tetragonal ordered Pt₃Al₀.₂₅Ga₀.₇₅ (space group No. 111) / r2SCAN / E_f -0.54 eV/atom
cubic MgZr₃N (space group No. 221), neutral Mg vacancy defect, 35-atom supercell, referenced to the pure elements / r²SCAN+rVV10+SOC (remark: doubtful: it includes the strain energy of another functional's geometry) / E_f 3.01 eV
SnSi7C2 (space group Cm), neutral C vacancy (next to 2 Si), 30-atom cell / HSEsol / D(E) averaged from about 0.4 eV below to about 0.4 eV above E_F 0.171 states/eV per atom
T′-La438, Se-for-Ni substitution (site 2 of 2), substituted fraction x = 1/6 / HSE06 / total spin moment m_s of the cell 4 Bohr magnetons / maximum site-projected spin moment 0.950 Bohr magnetons
monoclinic ordered AlP₀.₅As₀.₅ (space group No. 12), Si-for-P substitution, substituted fraction x = 1/12 / PBEsol / D(E) averaged from about 0.4 eV below to about 0.4 eV above E_F 0.253 states/eV per atom
monoclinic copper germanium telluride (space group No. 8), Si-for-Te substitution (next to 2 Cu and 2 Ge), substituted fraction x = 1/15 / PBEsol / D(E) averaged from about 0.4 eV below to about 0.4 eV above E_F 0.282 states/eV per atom
monoclinic ordered Zn₀.₅Hg₀.₅S₀.₇₅Se₀.₂₅ (space group No. 6) / PBEsol / Hill-averaged shear modulus G_H 22.09 GPa / E_VRH 59.50 GPa / max. Γ phonon freq. (computed cell) 311.7 cm^-1 / VRH Poisson's ratio 0.346 / polycrystalline longitudinal sound velocity 3.818 km/s / polycrystalline transverse sound velocity 1.850 km/s
tetragonal Sr₂Pt₃Al₄Ge (space group No. 115), Sn-for-Ge substitution, substituted fraction x = 1/4 / HSE06 / D(E) averaged from about 0.4 eV below to about 0.4 eV above E_F 0.404 states/eV per atom
triclinic ordered Sn₀.₂Ge₀.₆Si₀.₂ (space group No. 1), neutral Ge vacancy defect (next to 4 Sn), 30 atoms/cell / PBEsol / average displacement of first-nearest-neighbor atoms away from the defect site -0.482 angstrom / largest atomic shift in the host crystal 0.532 angstrom
MgZr4Zn (space group P4/mmm) / PBEsol / a-axis lattice constant 3.023 angstrom / unit-cell edge length c 13.66 angstrom
tetragonal Ba₂InO₄ (space group No. 139) / SevenNet-l3i5 (machine-learned potential) / E_f -2.04 eV/atom
monoclinic RhCo₃Ni₂Al₆ (space group No. 12), (001) slab, slab thickness = 12.2 Å / HSE06 / calculated electronic band gap 0.00 eV
monoclinic BaSrCuSi₂O₇ (space group No. 4) / r²SCAN-L (remark: doubtful: it includes the strain energy of another functional's geometry) / ΔH_mix relative to Ba₂CuSi₂O₇ (P4̄21m) and Sr₂CuSi₂O₇ (P4̄21m) -0.902 meV per atom
double perovskite strontium aluminum tantalate, Cu-for-Ta substitution, substituted fraction x = 1/4 / HSE06 / a-axis lattice constant 7.731 angstrom / ⟨d⟩ from the doped site to its 6 NNs 1.879 angstrom / relative change in volume per atom -1.848 %
tetragonal ordered Mg₃In₀.₇₅Ga₀.₂₅ (space group No. 123) / r2SCAN / a-axis lattice constant 4.444 angstrom / unit-cell edge length c 17.62 angstrom
rhombohedral LaFAt₂ (space group No. 160), S-for-At substitution (site 1 of 2), substituted fraction x = 1/14 / HSE06+D3(BJ) (remark: doubtful: it includes the strain energy of another functional's geometry) / substitution energy 1.85 eV
trigonal Ag₃Al₅ (space group No. 156) / HISS / D(E) averaged from about 0.4 eV below to about 0.4 eV above E_F 0.279 states/eV per atom
tetragonal MnFeAl (space group No. 107) / HSE06 / D(E) averaged from about 0.2 eV below to about 0.2 eV above E_F 0.328 states/eV per atom / spin polarisation of the electronic states near the Fermi level -7.83 % / maximum site-projected spin moment 3.458 Bohr magnetons
NbS2 (space group P-6m2), sheet, 4 layers / HSE06+D3(BJ) / vacuum work function 6.35 eV
Cu2ZnSiO4 (space group C2/m), (010) surface, 7.0 Å film / PBEsol / γ_surf 0.87 J/m²
cubic ordered Sr₀.₁₂₅Ca₀.₈₇₅ (space group No. 225), Ba-for-Sr substitution, substituted fraction x = 1/4 / HSE06 / D(E) averaged from about 0.4 eV below to about 0.4 eV above E_F 0.947 states/eV per atom
tetragonal Ti₃MoGa₂ (space group No. 123), (110) slab, slab thickness = 4.5 Å / r²SCAN+SOC / vacuum work function 4.67 eV
NiSiP2 (space group P3m1), Sb substituting for Si, 1 in 9 / r2SCAN / D(E) averaged from about 0.4 eV below to about 0.4 eV above E_F 0.356 states/eV per atom
trigonal Ag₂Zn₇ (space group No. 162) / LAK / D(E) averaged from about 0.4 eV below to about 0.4 eV above E_F 0.260 states/eV per atom
wakefieldite (yttrium orthovanadate), Nb-for-Y substitution, substituted fraction x = 1/6 / M06 / calculated maximum bandgap in the neighbourhood of the Fermi energy 3.581 eV / calculated HOMO-LUMO gap 1.216 eV [experiment: undoped YVO4 (I41/amd): optical gap = 4.0 eV (approximate absorption edge)]
rhombohedral barium manganite (space group No. 160) / HSE06 / calculated maximum bandgap in the neighbourhood of the Fermi energy 3.573 eV / calculated HOMO-LUMO gap 3.573 eV / maximum site-projected spin moment 2.721 Bohr magnetons [experiment: BaMnO3 (P63/mmc): ordered moment = 1.31 μB (for Mn, 1.7 K, neutron powder diffraction)]
AgPS4 (space group P-1), neutral S vacancy (site 2 of 4), 36-atom cell / HSE06+D3(BJ) (remark: doubtful: a hybrid seldom loses a moment, so this one has probably kept a false state from its start) / calculated maximum bandgap in the neighbourhood of the Fermi energy 0.797 eV / total spin moment m_s of the cell 0.000 Bohr magnetons / maximum site-projected spin moment 0.175 Bohr magnetons
orthorhombic CoCrAs₂ (space group No. 31), (100) slab, slab thickness = 5.2 Å / PBEsol+DMFT / largest persistent d-electron local moment in the paramagnet 3.845 Bohr magnetons / maximum instantaneous local moment of a d shell 4.012 Bohr magnetons
trigonal ScAu₂AgGa₂ (space group No. 164), (112̄0) slab, slab thickness = 6.7 Å / PBEsol / D(E) averaged from about 0.2 eV below to about 0.2 eV above E_F 0.546 states/eV per atom
Sc4GeTe4 (space group C2/m), (110) surface, 3.8 Å film / r2SCAN / valence band maximum below the vacuum level 4.80 eV
tetragonal VW₂B₂ (space group No. 127), Sn-for-vanadium substitution, substituted fraction x = 1/6 / SOGGA11 / D(E) averaged from about 0.4 eV below to about 0.4 eV above E_F 0.439 states/eV per atom
trigonal Ti₂As (space group No. 157), Mo-for-Ti substitution (11-fold site), substituted fraction x = 1/18 / r²SCAN+D3(BJ)+SOC (remark: doubtful: it includes the strain energy of another functional's geometry) / substitution energy 1.47 eV